{"formula": "CuF6Ge", "sg": "No. 2", "xc": "WC", "highest spin magnetic moment among all atomic sites [Bohr magnetons]": 0.722}
{"formula": "silver manganese indium telluride (AgMnInTe3)", "sg": "No. 1", "xc": "r²SCAN+rVV10", "highest spin magnetic moment among all atomic sites [Bohr magnetons]": 4.460}
{"formula": "wolframite-type MoNiO4", "case": "under biaxial strain of +2% in the (010) plane, other dimensions fixed", "experiment": "unstrained MoNiO4 (C2/m): ordered moment = 1.45 μB (for Ni, 1.5 K, neutron powder diffraction)", "xc": "DFT (r2SCAN)", "remark": "not the ground state", "highest spin magnetic moment among all atomic sites [Bohr magnetons]": 1.671, "ΔE vs. the undeformed cell [meV per atom]": 10.07, "mean in-plane stress σ∥ (positive = tensile) [GPa]": 7.318}
{"formula": "GdScO3", "sg": "Pnma", "xc": "TASK", "highest spin magnetic moment among all atomic sites [Bohr magnetons]": 6.751}